Simulation summary

We ran evGW0@r2SCAN on cinnabar (HgS) (-0.75% axial strain in the [0001] direction) and found that its calculated band gap is 2.5 eV. As measured, unstrained HgS (cinnabar (alpha), P3121) has a band gap of 2.1 eV (direct).
When TiTaMo2Ge2 (P4mm) is calculated with HSE06 hybrid DFT, the formation energy is -0.3 eV per atom.
We ran PET-OMat-S+D3(BJ) (machine-learned potential) on Cu2ZnSiSSe3 (Cm) (-0.8% biaxial strain in the (001) plane) and found that its volume is 20 Å³ per atom.
When BaLaPd2P2 (P-3m1) is calculated with r2SCAN meta-GGA, the density of states within about 0.2 eV of the Fermi level is 0.247 states/eV per atom.
When Sc₂MnAgC (P4/mmm) (+1.5% axial strain along [001] at fixed cross-section) is calculated with DFT (PBEsol), the magnetic moment is 0.0 μB per atom.
When CaCdF₄ (I4₁/amd) is calculated with r2SCAN meta-GGA (remark: doubtful), the hole mass (harmonic mean over directions) is 3.011 m_e.
We ran r2SCAN meta-GGA on Zr₂NbVW₂ (C2/m) and found that its density is 10.46 g/cm³, its mean distance to the nearest neighbour is 2.833 Å, its mean distance from Nb to its 6 nearest neighbours is 2.706 Å and its mean distance from V to its 6 nearest neighbours is 2.687 Å.
We ran r2SCAN meta-GGA on calcite (CaCO₃) (at 7.5 GPa) and found that its volume is 11 Å³ per atom. In experiments on CaCO3 (R-3c) at ambient pressure, the volume is 12.29 Å³/atom (298 K, diffraction).
We ran SCAN+rVV10 on Y₂AlSi₂ (Immm) (+0.5% isotropic strain within the (001) plane) and found that its density of states within about 0.2 eV of the Fermi level is 0.458 states/eV per atom.
We ran DFT (PBEsol) on ZrTi2InC (P4/mmm) (remark: without LO-TO splitting) and found that its highest zone-center phonon is 628 cm⁻¹.
When BaZnGe (P6₃/mmc) (+1.6% isotropic strain within the (0001) plane) is calculated with r2SCAN meta-GGA, the lowest optical phonon at the zone centre (negative if imaginary) is 65.13 cm⁻¹.
When beta-GaSe (P6₃/mmc) (under biaxial strain of +2% in the (101̄0) plane, other dimensions fixed) is calculated with MN15-L, the calculated smallest direct gap is 1.885 eV. In the lab, unstrained GaSe (P63/mmc) shows a smallest direct gap of 1.97 eV (powder, diffuse reflectance).